Computed values

TiFe (Pm-3m) / DFT-PBE / average v_F 4.206 10⁵ m/s
CoGe (No. 221) / SevenNet-l3i5 (machine-learned potential) / K_0 190 GPa
SrFeOS (No. 47) / DFT-PBE / density of states N(E) averaged over approximately E_F ± 0.2 eV 0.491 states/eV per atom / average v_F 3.159 10⁵ m/s / spin polarization near E_F -71.05 % / maximum local spin moment 2.926 μB
InAlB2N4 (Pm) / DFT-r2SCAN / CBM effective mass 0.37 m_0
HfSnSSe3, sheet, -1.5% biaxial strain in its plane / DFT-PBEsol / average nearest-neighbour interatomic distance 2.597 Å / thickness d from the bottommost to the topmost atom 3.223 Å / shortest Sn nearest-neighbour distance 2.664 Å / distance from Sn to its farthest first-shell neighbor 2.748 Å
ThCr2Si2-type BaPd2As2 (I4/mmm), +2.4% biaxial strain in the (001) plane / DFT-PBEsol / calculated VBM–CBM gap 0.00 eV [measured: unstrained BaPd2As2 (I4/mmm): band gap = 0 eV (a metal, no gap)]
Pr3InO (No. 221) / MACE-MPA-0 (machine-learned potential) / mean atomic volume 25.4 Å³ per atom [measured: volume = 24.73 Å³/atom (120 K, diffraction)]
ZrTa2Nb2N5 (No. 166) / DFT-PBEsol / mean atomic volume 10.7 Å³ per atom
L10 MnGa (No. 123) / DFT (LDA) / magnetic moment per atom 1.23 μB per atom
SrMn2As2 (No. 164) / PET-OMat-S (machine-learned potential) (remark: not the ground state) / mean atomic volume 21.2 Å³ per atom
MgCu2 (P6/mmm) / rSCAN / calculated VBM–CBM gap 0.00 eV [measured: MgCu2 (Fd-3m): band gap = 0 eV (a metal, no gap)]
W3Mo5N8 (P3m1), +3% biaxial strain in the (0001) plane / DFT-PBE / lattice constant a 5.918 Å / c 5.587 Å / density ρ 11.20 g/cm^3 / average nearest-neighbour interatomic distance 2.174 Å / shortest N nearest-neighbour distance 2.164 Å / distance from N to its farthest first-shell neighbor 2.272 Å